Simulation summary

We ran GGA-PBEsol on a free-standing 2D crystal of Sn2PtSSe5 (remark: doubtful) and found that its ionization potential (IP) is 5.68 eV. We ran GGA-PBEsol on ThCr2Si2-type BaPd2As2 (100) (space group I4/mmm) (thickness t = 8.9 Å) and found that its WF is 3.70 eV. When SrZn2Sb2 (11-20) (space group P-3m1) (thickness t = 4.5 Å) is calculated with GGA-PBEsol, the calculated lowest direct band-gap energy E_dir is 1.526 eV. When bulk SrZn2Sb2 (P-3m1) is measured, the band gap is 0.27 eV (polycrystal, thermal gap from the Seebeck maximum). When CsVBr3 (11-20) (space group P6_3/mmc) (thickness t = 11.2 Å) is calculated with SevenNet-l3i5 (machine-learned potential) (remark: not the ground state), the surface energy σ is 0.07 J m-2.